Calculated properties

## 2H-BaNiO3 (space group P63/mmc), -0.75% biaxial strain in the (10-10) plane
r²SCAN+rVV10 results
volume: 12.9 Å³/atom
measured: unstrained BaNiO3 (P63/mmc): volume 13.20 Å³/atom (diffraction)

## V₃TaRu₂ (space group No. 123)
PBEsol results
volume: 13.8 Å³/atom

## CsRbLa2O4 (space group P-6m2)
r2SCAN results
volume: 20.5 Å³/atom

## BaAu2Sn (space group R-3m)
PBEsol results
volume: 27.0 Å³/atom

## Zr₂Zn₂AlIn₃ (space group No. 69)
PET-OMat-S (machine-learned potential) results
volume: 19.7 Å³/atom

## BePb₄SSe₄ (space group No. 160)
PBEsol results
volume: 30.7 Å³/atom

## PtGe2 (space group Pnnm)
HSE06 results
volume: 17.5 Å³/atom
measured: volume 17.39 Å³/atom (diffraction)

## Sn₂TeS₆ (space group No. 162)
r²SCAN+D3(BJ) results
volume: 23.7 Å³/atom

## GaAs₂ (space group No. 205)
r2SCAN results
volume: 20.5 Å³/atom

## Cd₄ZnSe₅ (space group No. 119)
Stillinger-Weber (force field) results
volume: 26.6 Å³/atom

## Sr₃SnO₄ (space group No. 38)
vdW-DF2 results
volume: 18.4 Å³/atom

## HgNO₂ (space group No. 14)
HSE06+D3(BJ) results
remark: doubtful: it relaxed to a cell whose proportions differ from the given one's by over 8%
volume: 17.4 Å³/atom

## Mg₆NiPtPd₄ (space group No. 139)
HISS results
volume: 15.4 Å³/atom

## Tl₂HgSiSe₄ (space group No. 121), +1.5% biaxial strain parallel to (100)
PET-OMat-S (machine-learned potential) results
volume: 29.3 Å³/atom

## Ga₂AlP₃ (space group No. 119), -0.75% biaxial strain parallel to (001)
TM results
volume: 19.9 Å³/atom

## IrCu₃Al₂ (space group No. 65)
PBEsol results
volume: 12.8 Å³/atom

## Nb₆AlGa (space group No. 200)
HSE06 results
volume: 17.1 Å³/atom

## Cu₂AuIn₂ (space group No. 156)
SG4 results
volume: 17.5 Å³/atom

## YTaO₄ (space group No. 141)
r2SCAN results
volume: 14.7 Å³/atom
measured: YTaO4 (P2/c): volume 12.22 Å³/atom (diffraction)

## Ge5Sb3 (space group Pm-3m)
HSE06 results
volume: 22.9 Å³/atom

## BiSbTe3 (space group P2/m), at 0.5 GPa
rVV10 results
volume: 34.7 Å³/atom

## YAuF₆ (space group No. 148)
SevenNet-l3i5 (machine-learned potential) results
remark: doubtful: it relaxed to a cell whose proportions differ from the given one's by over 8%
volume: 16.1 Å³/atom

## Zr₂PdSb₃ (space group No. 115)
AM05 results
volume: 21.7 Å³/atom

## La₂PdCuGe₂ (space group No. 187), +2.4% strain applied along the [11̄00] axis
PBEsol results
volume: 22.0 Å³/atom

## Te (space group No. 76)
r²SCAN+D3(BJ) results
volume: 34.9 Å³/atom
measured: Te (P3121): volume 33.99 Å³/atom (diffraction)

## CaGa₂S₂Te₂ (space group No. 5)
PBEsol results
volume: 28.1 Å³/atom

## RbSi (space group No. 189)
AM05 results
volume: 46.4 Å³/atom
measured: RbSi (P-43n): volume 34.66 Å³/atom (293 K, diffraction)

## Pd₃Au (space group No. 139), -2.25% biaxial strain parallel to (100)
PET-OMat-S (machine-learned potential) results
volume: 15.8 Å³/atom

## In₂Ga₂As₃Sb (space group No. 156), -1% biaxial strain parallel to (0001)
PET-OMat-S (machine-learned potential) results
volume: 28.0 Å³/atom

## full-Heusler Ba₂AuSb, +1.5% biaxial strain parallel to (001)
r2SCAN results
volume: 36.1 Å³/atom

## WCoPt (space group Imm2), +1% uniaxial strain along [010]
PBEsol results
volume: 13.5 Å³/atom

## Mg₂Sc₂Ir₄B (space group No. 139)
PET-OMat-S (machine-learned potential) results
volume: 15.4 Å³/atom